Computed values

Formula & Space group & System & measured & Theory & Remark & V/N [Å^3/atom] \\
\hline
molybdenum sulfide (MoS$_{3}$) & Imma, no. 74 & -1% equibiaxial strain in (001) & - & GFN1-xTB (tight binding) & - & 19.2 \\
intermetallic Ti$_{3}$Fe$_{2}$Zn & P4/mmm, no. 123 & - & - & r²SCAN+rVV10 & - & 13.4 \\
LiO8 & C2 & - & - & HSE12s & doubtful: it relaxed to a cell whose proportions differ from the given one's by over 8% & 10.5 \\
ordered Zr$_{0.75}$Ti$_{0.25}$Se$_{2}$ & R$\bar{3}$m, no. 166 & - & - & r²SCAN+D3(BJ) & - & 25.3 \\
KB$_{2}$NbO$_{6}$ & R$\bar{3}$, no. 148 & - & - & MACE-MPA-0 (machine-learned potential) & - & 13.4 \\
PrOF & P4/nmm, no. 129 & - & - & DFT-HSE06 & - & 13.3 \\
copper silver tin telluride (CuAg$_{2}$SnTe$_{4}$) & I$\bar{4}$2m, no. 121 & - & - & DFT-PBEsol & - & 29.9 \\
Ta5Ru & C2/m & -3% uniaxial strain along [010] & - & DFT-PBEsol & - & 16.7 \\
intermetallic TiCo$_{2}$In & Fm$\bar{3}$m, no. 225 & - & - & DFT-PBEsol & - & 13.4 \\
intermetallic Nb$_{3}$MoRu$_{2}$ & P4/mmm, no. 123 & - & - & DFT-r2SCAN & - & 16.1 \\
Be$_{3}$Zn$_{2}$SeTe$_{4}$ & R3m, no. 160 & - & - & DFT-PBEsol & - & 23.2 \\
ordered Sr$_{0.5}$Ca$_{0.5}$SbN & Pm, no. 6 & - & - & r²SCAN+D3(BJ)-ATM & - & 22.1 \\
ordered Cd$_{0.5}$Hg$_{0.5}$S$_{0.5}$Te$_{0.5}$ & Pmm2, no. 25 & - & - & DFT-PBEsol & - & 29.3 \\
ordered Cs$_{0.5}$Rb$_{0.5}$AuSe & Amm2, no. 38 & - & - & DFT-PBEsol & - & 33.7 \\
indium sulfide (InS) & I4/mmm, no. 139 & - & InS (Pnnm): volume 23.29 Å³/atom (diffraction) & DFT-r2SCAN & - & 29.1 \\
intermetallic Au$_{3}$Al & Immm, no. 71 & - & - & OFR2 & - & 16.6 \\